Calculated properties

Formula & Space group & System & Functional & Remark & Result & measured \\
\hline
Al3PO7 & R3m, no. 160 & - & GGA-PBEsol & - & average electron effective mass 0.42 m0 & - \\
CaHfSe3 & P-1, no. 2 & - & DD-r2SCANH & - & theoretical band gap E_g 1.29 eV & - \\
Cs2CoClF5 & I4mm & - & HSE & doubtful & hole eff. mass (directional harmonic avg.) 1.856 m0 & - \\
Hg4ZnS5 & I-4m2, no. 119 & +1% uniaxial strain along [100] & r²SCAN & - & theoretical min. direct gap 0.159 eV & - \\
Sr2SnO4 (strontium orthostannate) & Cmce, no. 64 & at 5 GPa & HSE & without LO-TO splitting & ω_max(Γ) 817 cm⁻¹ & - \\
SnTe (tin telluride) & Pnma, no. 62 & at 3 GPa & MS1 & - & theoretical band gap E_g 0.00 eV & SnTe (NaCl type, Fm-3m) at ambient pressure: band gap = 0.18 eV (300 K) \\
Hf4N3 & I4/mmm, no. 139 & - & MS2 & doubtful: it includes the strain energy of another functional's geometry & heat of formation -1.59 eV per atom & - \\
ZrNbN2 & Pmma, no. 51 & - & PET-OMat-S (machine-learned potential) & - & frequency of the lowest Γ-point optical mode (negative values denote imaginary frequencies) 146.2 cm⁻¹ & - \\
Tl2H2I3Br & Fmm2, no. 42 & - & GGA-PBEsol & - & theoretical min. direct gap 1.668 eV & - \\
Rb2AuBi & Cmcm, no. 63 & on the lattice of Rb2AgBi & HSE & - & mean nearest-neighbour (NN) spacing 3.276 Å; mean distance d_avg of the 2 nearest atoms from the Au site 2.760 Å & - \\
In2S (indium(I) sulfide) & Cmcm, no. 63 & -4.5% biaxial strain in the (001) plane & r²SCAN & - & frequency of the lowest Γ-point optical mode (negative values denote imaginary frequencies) -64.76 cm⁻¹ & - \\
TiCu2Al & Fm-3m & +2% biaxial strain in the (110) plane & HSE & - & V/N 13.9 Å³/atom & unstrained TiCu2Al (Fm-3m): volume = 13.66 Å³/atom (diffraction) \\